{"formula": "CsCl-type YCu", "xc": "DFT-PBEsol", "density of states within about 0.2 eV of the Fermi energy [states/eV per atom]": 0.567, "average electron speed at the Fermi level [10⁵ m/s]": 5.987, "polycrystalline shear modulus in the Voigt-Reuss-Hill approximation [GPa]": 38.14, "E_VRH [GPa]": 98.43, "C11 [GPa]": 125.3, "C12 [GPa]": 54.70, "measured": "C11 = 113.4 GPa (300 K, experiment quoted from Morris et al. 2004), C12 = 48.4 GPa (300 K, experiment quoted from Morris et al. 2004)"}
{"formula": "CaCu5-type LaCu5", "xc": "DFT-PBE", "density of states within about 0.2 eV of the Fermi energy [states/eV per atom]": 0.649}
{"formula": "C15 HfZn2", "case": "under biaxial strain of +0.8% in the (001) plane", "xc": "revPBE", "density of states within about 0.2 eV of the Fermi energy [states/eV per atom]": 1.147, "strain energy [meV/atom]": 1.312, "average in-plane stress (σxx + σyy)/2 (tensile > 0) [GPa]": 1.520}
{"formula": "intermetallic NiAl", "sg": "P4/mmm", "case": "cell parameters taken from NiZn", "xc": "DFT-PBEsol", "density of states within about 0.2 eV of the Fermi energy [states/eV per atom]": 0.503, "average electron speed at the Fermi level [10⁵ m/s]": 5.987, "maximum site-projected spin moment [μB]": 0.000}
{"formula": "Pt7Sb (platinum antimonide)", "sg": "Fm-3m", "xc": "DFT (LDA)", "density of states within about 0.2 eV of the Fermi energy [states/eV per atom]": 1.093}
{"formula": "Heusler TiPd2Al", "sg": "Fm-3m", "xc": "DFT (r2SCAN)", "density of states within about 0.2 eV of the Fermi energy [states/eV per atom]": 0.796, "average electron speed at the Fermi level [10⁵ m/s]": 3.219}
{"formula": "Al2 As1 P1", "sg": "R-3m", "xc": "DFT (LDA)", "density of states within about 0.2 eV of the Fermi energy [states/eV per atom]": 0.325, "average electron speed at the Fermi level [10⁵ m/s]": 7.147}
{"formula": "B2 ZrRu", "sg": "Pm-3m", "xc": "DFT (r2SCAN)", "density of states within about 0.2 eV of the Fermi energy [states/eV per atom]": 0.254, "orientationally averaged unscreened plasma frequency [eV]": 4.775, "ρ × λ (directional average) [10⁻¹⁶ Ω m²]": 17.44}
{"formula": "TaNbSi (tantalum niobium silicide)", "sg": "P3m1", "xc": "DFT-PBE", "density of states within about 0.2 eV of the Fermi energy [states/eV per atom]": 0.479, "average electron speed at the Fermi level [10⁵ m/s]": 5.384}
{"formula": "AgNi2Sn", "sg": "Fm-3m", "xc": "vdW-DF-cx", "density of states within about 0.2 eV of the Fermi energy [states/eV per atom]": 0.588, "average electron speed at the Fermi level [10⁵ m/s]": 5.930, "polycrystalline shear modulus in the Voigt-Reuss-Hill approximation [GPa]": 36.21, "E_VRH [GPa]": 100.5, "C11 [GPa]": 160.2, "C12 [GPa]": 144.4}
{"formula": "LaRhSi3 (lanthanum rhodium silicide)", "sg": "I4mm", "xc": "PBEsol+SOC", "density of states within about 0.2 eV of the Fermi energy [states/eV per atom]": 0.355}
{"formula": "CdSnSe2 (cadmium tin selenide)", "sg": "P-4m2", "case": "cell parameters taken from CdZnSe2", "xc": "DFT-PBEsol", "remark": "doubtful", "density of states within about 0.2 eV of the Fermi energy [states/eV per atom]": 0.286}
{"formula": "WNbC2 (tungsten niobium carbide)", "sg": "P-6m2", "xc": "DFT (r2SCAN)", "density of states within about 0.2 eV of the Fermi energy [states/eV per atom]": 0.492, "average electron speed at the Fermi level [10⁵ m/s]": 3.796, "orientationally averaged unscreened plasma frequency [eV]": 4.489, "in-plane Drude plasma frequency [eV]": 5.229, "intraband plasma frequency ωp (E ∥ c) [eV]": 2.405, "ρ × λ (directional average) [10⁻¹⁶ Ω m²]": 11.03}
{"formula": "RuIr", "sg": "P-6m2", "case": "on the lattice of LiIr", "xc": "vdW-DF-cx", "density of states within about 0.2 eV of the Fermi energy [states/eV per atom]": 0.885}
{"formula": "B2 IrAl", "case": "under 5 GPa", "xc": "DFT-PBEsol", "remark": "doubtful", "density of states within about 0.2 eV of the Fermi energy [states/eV per atom]": 0.251}
{"formula": "intermetallic RhGa3", "sg": "Pm-3m", "case": "cell parameters taken from RhAl3", "xc": "DFT-PBE", "density of states within about 0.2 eV of the Fermi energy [states/eV per atom]": 0.542}
{"formula": "α-Ca", "xc": "PW91", "density of states within about 0.2 eV of the Fermi energy [states/eV per atom]": 1.264, "orientationally averaged unscreened plasma frequency [eV]": 4.190, "ρ × λ (directional average) [10⁻¹⁶ Ω m²]": 12.02}
{"formula": "intermetallic WTa2Pt", "sg": "P4/mmm", "xc": "PW91", "density of states within about 0.2 eV of the Fermi energy [states/eV per atom]": 0.791, "average electron speed at the Fermi level [10⁵ m/s]": 3.892}
{"formula": "rock-salt TaC", "sg": "Fm-3m", "case": "at 2.5 GPa", "xc": "TPSS", "density of states within about 0.2 eV of the Fermi energy [states/eV per atom]": 0.312, "average electron speed at the Fermi level [10⁵ m/s]": 9.649}
{"formula": "Ti2CN", "sg": "R-3m", "xc": "DFT-PBE", "density of states within about 0.2 eV of the Fermi energy [states/eV per atom]": 0.325, "average electron speed at the Fermi level [10⁵ m/s]": 6.091}
{"formula": "NaTl-type LiAl", "xc": "RPBE", "density of states within about 0.2 eV of the Fermi energy [states/eV per atom]": 0.176, "average electron speed at the Fermi level [10⁵ m/s]": 5.509}
{"formula": "β-Sn", "xc": "DFT-PBEsol", "density of states within about 0.2 eV of the Fermi energy [states/eV per atom]": 0.468, "average electron speed at the Fermi level [10⁵ m/s]": 12.92, "orientationally averaged unscreened plasma frequency [eV]": 9.213, "in-plane Drude plasma frequency [eV]": 9.514, "intraband plasma frequency ωp (E ∥ c) [eV]": 8.580, "ρ × λ (directional average) [10⁻¹⁶ Ω m²]": 8.139}
{"formula": "intermetallic SrPd", "sg": "Cmcm", "case": "cell parameters taken from LaPd", "xc": "vdW-DF2", "density of states within about 0.2 eV of the Fermi energy [states/eV per atom]": 0.218, "average electron speed at the Fermi level [10⁵ m/s]": 3.751}
{"formula": "fluorite-type NbH2", "sg": "Fm-3m", "xc": "PW91", "density of states within about 0.2 eV of the Fermi energy [states/eV per atom]": 0.325, "average electron speed at the Fermi level [10⁵ m/s]": 5.506}
{"formula": "C15 ZrZn2", "sg": "Fd-3m", "case": "uniaxial [001] strain of -1%", "xc": "DFT (r2SCAN)", "density of states within about 0.2 eV of the Fermi energy [states/eV per atom]": 1.202, "strain energy [meV/atom]": 0.779, "σ_uniaxial (tensile > 0) [GPa]": -1.510}
{"formula": "intermetallic NbW2", "sg": "P-3m1", "xc": "LDA+SOC", "density of states within about 0.2 eV of the Fermi energy [states/eV per atom]": 0.456, "average electron speed at the Fermi level [10⁵ m/s]": 7.658}
{"formula": "cubic ReO3", "case": "under 20 GPa", "xc": "DFT (r2SCAN)", "density of states within about 0.2 eV of the Fermi energy [states/eV per atom]": 0.193, "average electron speed at the Fermi level [10⁵ m/s]": 9.605}
{"formula": "D022 TaGa3", "xc": "DFT-PBEsol", "density of states within about 0.2 eV of the Fermi energy [states/eV per atom]": 0.194, "orientationally averaged unscreened plasma frequency [eV]": 2.637, "in-plane Drude plasma frequency [eV]": 2.635, "intraband plasma frequency ωp (E ∥ c) [eV]": 2.641, "ρ × λ (directional average) [10⁻¹⁶ Ω m²]": 37.60, "basal-plane resistivity scaling figure of merit (ρ0λ) [10⁻¹⁶ Ω m²]": 41.51}
{"formula": "Hf2TiNbN4 (hafnium titanium niobium nitride)", "sg": "I-4m2", "xc": "DFT-PBE", "density of states within about 0.2 eV of the Fermi energy [states/eV per atom]": 0.412}
{"formula": "LiNi2Sn", "sg": "Fm-3m", "xc": "DFT (r2SCAN)", "density of states within about 0.2 eV of the Fermi energy [states/eV per atom]": 0.605, "average electron speed at the Fermi level [10⁵ m/s]": 5.375}
{"formula": "B1 TiC", "case": "applied [110]–[001] shear of +3.38%", "xc": "DFT (r2SCAN)", "density of states within about 0.2 eV of the Fermi energy [states/eV per atom]": 0.135, "orientationally averaged unscreened plasma frequency [eV]": 3.850, "ρ × λ (directional average) [10⁻¹⁶ Ω m²]": 22.64, "strain energy [meV/atom]": 6.472, "shearing stress (τ) [GPa]": 6.185}
{"formula": "Li", "sg": "Im-3m", "case": "under biaxial strain of -3% in the (001) plane", "xc": "WC", "density of states within about 0.2 eV of the Fermi energy [states/eV per atom]": 0.483, "average electron speed at the Fermi level [10⁵ m/s]": 8.320, "orientationally averaged unscreened plasma frequency [eV]": 6.743, "in-plane Drude plasma frequency [eV]": 6.756, "intraband plasma frequency ωp (E ∥ c) [eV]": 6.719, "ρ × λ (directional average) [10⁻¹⁶ Ω m²]": 9.383, "measured": "unstrained Li (Im-3m): plasma energy = 6.4 eV (by fitting optical data), plasma energy = 6.4 eV (Drude fit to optical data)"}